{"formula": "tetragonal ordered Ti3In0.5Al0.5C", "sg": "P4/mmm", "xc": "PBEsol", "V/N [A^3/atom]": 14.5}
{"formula": "pyrite-type magnesium ditelluride", "case": "-0.75% isotropic strain within the (111) plane", "xc": "PBE", "V/N [A^3/atom]": 29.6, "experiment": "unstrained MgTe2 (Pa-3): volume = 28.89 Å³/atom (diffraction)"}
{"formula": "tetragonal ordered Cd0.5Hg0.5S", "sg": "P-4m2", "case": "uniaxially strained by +1% along [110]", "xc": "Stillinger-Weber (force field)", "V/N [A^3/atom]": 25.1}
{"formula": "Rh2NiAgAl12", "sg": "I4/mmm", "xc": "MACE-MPA-0 (machine-learned potential)", "V/N [A^3/atom]": 15.4}
{"formula": "tetragonal caesium germanium iodide", "sg": "P4/mbm", "xc": "PBEsol", "V/N [A^3/atom]": 40.2, "experiment": "CsGeI3 (R3m): volume = 42.79 Å³/atom (293 K, diffraction)"}
{"formula": "Rb2Ni2V4O13", "sg": "C2/m", "xc": "PBE+U", "V/N [A^3/atom]": 12.9}
{"formula": "rhombohedral Ge2BiSb3Te8", "sg": "R3m", "case": "-0.5% isotropic strain within the (0001) plane", "xc": "PBE", "V/N [A^3/atom]": 30.9}
{"formula": "orthorhombic ordered Ba0.5Sr0.5HfO3", "sg": "Pmm2", "case": "uniaxially strained by +1.2% along [001]", "xc": "PBE", "V/N [A^3/atom]": 14.7}
{"formula": "hexagonal BiCd3PAs2", "sg": "P-6m2", "xc": "MACE-MPA-0 (machine-learned potential)", "V/N [A^3/atom]": 31.7}
{"formula": "PtPdSi2", "sg": "Pmn21", "case": "-2% biaxial strain in the (001) plane", "xc": "SevenNet-0 (machine-learned potential)", "V/N [A^3/atom]": 15.0}
{"formula": "trigonal Fe2V", "sg": "P-3m1", "xc": "PET-OMat-S (machine-learned potential)", "V/N [A^3/atom]": 11.5}
{"formula": "monoclinic Sc4Y3N7", "sg": "C2/m", "case": "ordered C2/m structure with 43% unlike-atom pairs", "xc": "PBE", "V/N [A^3/atom]": 12.9}
{"formula": "C7Si5", "sg": "P3m1", "xc": "PBEsol", "V/N [A^3/atom]": 9.3}
{"formula": "monoclinic ordered Sn1.5Ge0.5SiN4", "sg": "Pm", "case": "-2% isotropic strain within the (001) plane", "xc": "PET-MAD-S 1.6 (machine-learned potential)", "V/N [A^3/atom]": 13.4}
{"formula": "monoclinic niobia", "sg": "C2/m", "xc": "PBE+U", "V/N [A^3/atom]": 18.1, "experiment": "Nb2O5 (C2/c): volume = 11.91 Å³/atom (diffraction)"}
{"formula": "BiTeCl", "sg": "P63mc", "case": "+0.75% uniaxial strain along [0001]", "xc": "MACE-MPA-0+D3(BJ) (machine-learned potential)", "V/N [A^3/atom]": 32.7}